CrIr3Mn3V [P-6m2], uniaxial strain ∥ [11-20]: -1%; HISS; theoretical bandgap energy 0.00 eV
IrNaS2 [R3m]; mBJ; hole effective mass (harmonic mean over directions) 1.157 m_0
MgTl2SiTe4 [I-42m]; DD-r2SCANH; theoretical bandgap energy 1.44 eV
CuKNa2O2 [I4mm]; DFT (LDA) (remark: doubtful: it includes the strain energy of another functional's geometry); ΔEf -1.26 eV atom⁻¹
CNbW2 [Cmcm]; PET-MAD-S 1.6 (machine-learned potential); G_VRH 107.5 GPa; VRH-averaged elastic modulus E 283.3 GPa; νH 0.318; polycrystalline longitudinal sound velocity 5.257 km s⁻¹; polycrystalline transverse sound velocity 2.717 km s⁻¹; Debye temperature from elastic constants 380.6 K
thortveitite-type yttrium disilicate, (100) in-plane biaxial strain of -0.75%; PET-OMAD-S (machine-learned potential); V/N 12.8 Å³ per atom; vs experimental value: unstrained Y2Si2O7 (C2/m): volume 12.91 Å³/atom (100 K, diffraction)
NaPZn [P4/nmm]; hybrid DFT (HSE06); theoretical bandgap energy 1.65 eV
InNb5 [P4/mmm], (001) in-plane biaxial strain of +1.2%; AM05; mean density of states in a window of roughly ±0.2 eV centred on EF 0.754 states/eV per atom; strain energy 3.815 meV atom⁻¹; direction-averaged in-plane stress σip (positive for tension) 3.157 GPa
CGeSi3Sn5 [Cm], at a pressure of 1 GPa; DFT (r2SCAN); longest C bond length in the first coordination shell 2.356 Å; (V − V0)/V0 -1.433 %
MgP4Si2Zn [Cm]; vdW-DF2; V/N 21.6 Å³ per atom
CrRh4 [I4/m]; PBEsol+DMFT; largest lasting magnetic moment of any d shell in the paramagnetic regime 1.836 Bohr magnetons; maximum instantaneous local moment of a d shell 2.758 Bohr magnetons; quasiparticle mass enhancement 2.119
Hf2S3Se3Zr [P3m1]; rVV10; bulk modulus B0 38 GPa
Al3AsP2 [I-4m2]; PET-MAD-S 1.6 (machine-learned potential); bulk modulus B0 75 GPa
C3Si2Sn3 [Fmm2]; r2SCAN+SOC; ΔEf 0.62 eV atom⁻¹
Pt2ScZn3 [P6/mmm]; DFT (PBEsol); second-order elastic constant C33 290.8 GPa; second-order elastic constant C44 50.25 GPa; νH 0.338; polycrystalline longitudinal sound velocity 4.476 km s⁻¹; polycrystalline transverse sound velocity 2.212 km s⁻¹; Debye temperature from elastic constants 294.2 K
AlIrLiTa [F-43m]; PET-OMat-S (machine-learned potential); polycrystalline longitudinal sound velocity 5.169 km s⁻¹; polycrystalline transverse sound velocity 2.914 km s⁻¹; Debye temperature from elastic constants 394.8 K
CuAgIn [Cc]; HISS; theoretical bandgap energy 0.00 eV
O7Sn2Ta2 [C2/m]; DFT (PBEsol); maximum zone-centre phonon frequency ω_max of the modelled cell 815.6 cm-1
tungsten trioxide (WO3) [P-42_1m], (100) in-plane biaxial strain of -0.75%; PET-OMat-S (machine-learned potential) (remark: doubtful; without LO-TO splitting); highest phonon wavenumber at q = 0 (without LO–TO splitting) 986 cm-1
AsBiSe3 [R3m], at a pressure of 2 GPa; r2SCAN+D3(BJ); theoretical bandgap energy 0.43 eV
Mg3HgS4 [P-43m]; PBEsol+D3(BJ) (remark: doubtful); hole effective mass (harmonic mean over directions) 0.527 m_0
Cu3Sn [P6_3/mmc]; WC; theoretical bandgap energy 0.00 eV; vs experimental value: Cu3Sn (phase not stated): band gap 0 eV (a metal, no gap)
Ge4O9Sr [C2]; MACE-MPA-0 (machine-learned potential); bulk modulus B0 116 GPa
CuGeInS4 [I-4], lattice parameters set to CuInSiS4 values; DFT (r2SCAN); average nearest-neighbor distance 2.268 Å; Ge-site bond length averaged over the 4 nearest neighbours 2.224 Å
F6LiTlZr [P312]; DFT (r2SCAN); theoretical bandgap energy 5.90 eV
D019 WCo3 [P63/mmc], -1% uniaxial strain along [0001]; DFT (PBEsol); lowest optical phonon frequency at Γ (imaginary shown as negative) 110.3 cm-1
niobium indium carbide (Nb2InC) [R3m]; r2SCAN+SOC; V/N 15.8 Å³ per atom
K2MgGeSe4 [I-42m]; LMBJ; CBM effective mass 0.71 m_0
kesterite Cu2ZnGeS4 [I-4]; DFT (PBEsol); ΔEf -0.50 eV atom⁻¹
MgAg2SiSSe3 [Cm]; HLE17; CBM effective mass 0.25 m_0
CaLa2Ir [R3m], at 4 GPa; DFT (PBEsol); V/N 31.2 Å³ per atom
Br2F2RbSc [P4/mmm]; DFT (PBEsol); theoretical bandgap energy 3.52 eV